- Hf6VZn5 in Cmmm, no. 65: SevenNet-0 (machine-learned potential) bulk modulus 122 GPa
- Gd3YCu2O8 in Amm2, no. 38: r2SCAN volume 12.6 Å³ per atom
- Cu4Ge2Se5S in P1, no. 1: LDA (remark: doubtful: it includes the strain energy of another functional's geometry) energy of mixing from Cu2GeSe3 and Cu2GeS3 in the Cc structure 10.30 meV/atom
- Zn2SnSiAs4 in I-42m, no. 121: r2SCAN lattice constant a 5.702 Å, lattice constant c 11.43 Å
- Ba2Pt6BGe in R-3m: PBEsol density of states within about 0.4 eV of the Fermi level 0.313 states/eV per atom
- RuAuZn2 in P4/mmm, no. 123, point defect Zn_{Au}[0], 32-atom simulation cell, with respect to the elemental phases: r²SCAN+SOC (remark: doubtful: it includes the strain energy of another functional's geometry) formation energy 0.01 eV
- Ge3AsP2 in C2/m, sheet, 1 layer: HSE06+D3(BJ) theoretical smallest direct gap 2.552 eV
- Zr5Pb3 in P6_3/mcm, no. 193: PBEsol density of states within about 0.4 eV of the Fermi level 0.712 states/eV per atom
- Bi2O2Se in I4/mmm, Gd substituting for Bi, 1 in 10: AM05+U net spin moment of the cell 7 μB, largest spin moment on one atom 6.874 μB
- Ag2Cu3In in Cm, no. 8, (010)-oriented surface, d_slab = 7.6 Å: PBEsol (remark: doubtful) density of states within about 0.2 eV of the Fermi level 0.381 states/eV per atom
- HfWRuC in P-6m2, no. 187: MGGAC density of states within about 0.4 eV of the Fermi level 0.505 states/eV per atom
- RuSe2 (ruthenium diselenide) in Pa-3, no. 205, (001)-oriented surface, d_slab = 6.0 Å: HSE06@PBE theoretical smallest direct gap 1.342 eV
- Cd2ZnSe3 in Cmc2_1, no. 36, (110)-oriented surface, d_slab = 4.1 Å: HSE12 theoretical smallest direct gap 3.580 eV; vs observed: bulk Cd2ZnSe3 (alloy, P63mc): band gap 1.99 eV (295 K, photoluminescence)
- Sc2InAlN4 in P4/mmm, no. 123, point defect V_{Sc}[0], 32-atom simulation cell, with respect to the elemental phases: PBEsol (remark: doubtful) formation energy 9.28 eV
- MnFe5Ni4 in P4mm, no. 99: HSE06 (remark: doubtful: it includes the strain energy of another functional's geometry) formation energy -0.03 eV per atom
- PdNiCu4 in P4/mmm, no. 123: PET-OMat-S (machine-learned potential) (remark: without LO-TO splitting) highest zone-center phonon 262 cm⁻¹
- NiAu4Ag in P4/mmm, no. 123, (101)-oriented surface, d_slab = 11.1 Å: HSEsol (remark: doubtful: it includes the strain energy of another functional's geometry) surface energy 1.42 J/m²
- Co2V2O7 (cobalt pyrovanadate) in C2/m, no. 12: HSE06 largest spin moment on one atom 2.698 μB
- B13C2 in R-3m, O substituting for B (next to 5 B and 1 C), 1 in 52: HSE06 substitution energy -0.49 eV
- Y8C4Bi in C2/m, no. 12, point defect Y_{i}[0], calculated in a cell of 26 atoms: r²SCAN+SOC density of states within about 0.4 eV of the Fermi level 0.699 states/eV per atom
- Ra2ZrO4 in I4/mmm, no. 139, point defect V_{Ra}[0], calculated in a cell of 35 atoms: r²SCAN+D3(BJ) net spin moment of the cell 2 μB, largest spin moment on one atom 0.227 μB
- La2Hf3O9 in I23, no. 197, point defect V_{O}[0] (site 2 of 2), 28-atom simulation cell, with respect to the elemental phases: SevenNet-l3i5 (machine-learned potential) formation energy 5.89 eV
- Ba2Pt4NiGe3 in P-4m2, no. 115, point defect V_{Pt}[0] (site 1 of 3), calculated in a cell of 30 atoms: HSE06 density of states within about 0.4 eV of the Fermi level 0.545 states/eV per atom
- TaPd5Zn4 in P4/mmm, no. 123: r²SCAN+SOC density of states within about 0.2 eV of the Fermi level 0.320 states/eV per atom